Calculated properties

formula  space group  system  observed  theory  result
ThC  P6_3/mmc  -  ThC (Fm-3m): formation enthalpy -123.8 kJ/mol (298 K, standard enthalpy of formation)  DFT-r2SCAN  E_f -0.34 eV atom⁻¹
LuCr2Mo5O12  R3  -  -  r2SCAN+U  calculated bandgap energy 2.38 eV
LaAl2  Imma  -  -  DFT-r2SCAN  volume per atom 25.7 Å³ per atom
LaCo2As3  Cmcm  -  -  r2SCAN+rVV10  E_f -0.60 eV atom⁻¹
CaNiMoO6  P-1  -  -  r2SCAN+U  calculated lowest direct bandgap 0.89 eV
HfNbMn3Fe  P6_3mc  -  -  DFT-r2SCAN  bulk modulus K 115 GPa
zincblende AlN  -  -  AlN (P63mc): cohesive energy 5.7883 eV per atom (enthalpy of atomisation at 298.15 K)  diffusion Monte Carlo on cohesion (with LDA's fixed nodes)  atomisation energy per atom calculated with diffusion QMC 5.78 eV atom⁻¹
SiB2O5  Cmc21  -  -  DFT-HSE06  calculated lowest direct bandgap 9.09 eV
Ta3V6MnSi2  P3m1  -  -  DFT-r2SCAN  crystallographic density D_x 9.25 g cm⁻³; decomposition energy ΔE_d (compound minus competing phases) 144 meV per atom; cohesive energy 5.65 eV atom⁻¹; electronic density of states at the Fermi level N(E_F) 0.93 per eV per atom
Mn2Fe3Ge(11-22) surface  P6_3/mmc  -  -  DFT-r2SCAN  work function 4.04 eV
Ag3F8  P21/c  -  -  r2SCAN+rVV10  bulk modulus K 37 GPa
RhPtInSb  Pmma  -  -  r2SCAN+rVV10  magnetization M 0.00 μB per atom
MgAuInS2  P3m1  -  -  r2SCAN+rVV10  volume per atom 23.4 Å³ per atom
NiSeO3  Pnma  -  -  DFT-HSE06  average altermagnetic splitting ⟨ΔE⟩ from HSE06 0.025 eV
WRuIr2Pt  P21/m  -  -  DFT-r2SCAN  E_f -0.21 eV atom⁻¹
Ba2AgNbO6  Fm-3m  -  -  DFT-HSE06  volume per atom 14.0 Å³ per atom
Mn2SnGe  P-1  -  -  DFT-r2SCAN  crystallographic density D_x 6.94 g cm⁻³; decomposition energy ΔE_d (compound minus competing phases) 63 meV per atom; cohesive energy 3.47 eV atom⁻¹; electronic density of states at the Fermi level N(E_F) 0.44 per eV per atom
Mo2Se5  R-3m  -  -  r2SCAN+rVV10  magnetization M 0.00 μB per atom
Y4ZrRh6Ge6  Im-3m  -  -  DFT-r2SCAN  volume per atom 18.1 Å³ per atom
CuAl3O6  Pna2_1  -  -  DFT-r2SCAN  E_f -2.55 eV atom⁻¹
CdIn2SnAs4(114) surface  I-4  -  -  r2SCAN+rVV10  E_surf 0.78 J m⁻²
Ba3RuP3  Pnma  -  -  DFT-r2SCAN  volume per atom 28.6 Å³ per atom
Sb2N2S3F12  C2  -  -  DFT-r2SCAN  volume per atom 15.7 Å³ per atom
Hf2ZrNi9  P6_3/mmc  -  -  DFT-r2SCAN  bulk modulus K 196 GPa
CoSbO2(PO4)  P-1  -  -  r2SCAN+U+rVV10  calculated bandgap energy 2.51 eV
h-MnScO3  -  double counting: following, bands: pbesol, kelvin: 600  -  PBEsol+DMFT at 600 K, paramagnetic  paramagnetic bandgap E_g calculated with DMFT 1.5 eV; maximum single-axis long-lived local moment of the paramagnetic phase from DMFT 3.87 Bohr magnetons; largest single-axis instantaneous local moment from dynamical mean-field theory 3.96 Bohr magnetons
GeV2S7  P-3m1  -  -  r2SCAN+rVV10  volume per atom 18.2 Å³ per atom
Co3MnF12  P-1  -  -  r2SCAN+U  crystallographic density D_x 4.00 g cm⁻³; decomposition energy ΔE_d (compound minus competing phases) 2 meV per atom
chalcopyrite ZnSnP2  I-42d  -  band gap 1.45 eV (chalcopyrite)  DFT-HSE06  calculated bandgap energy 1.68 eV
In3WO6  C222_1  -  -  DFT-r2SCAN  magnetization M 0.00 μB per atom
CoFe3N4(110) surface  P-43m  -  -  DFT-r2SCAN  E_surf 1.56 J m⁻²
Ba6Ni3Sc2IrO18  R-3m  -  -  DFT-HSE06  volume per atom 13.1 Å³ per atom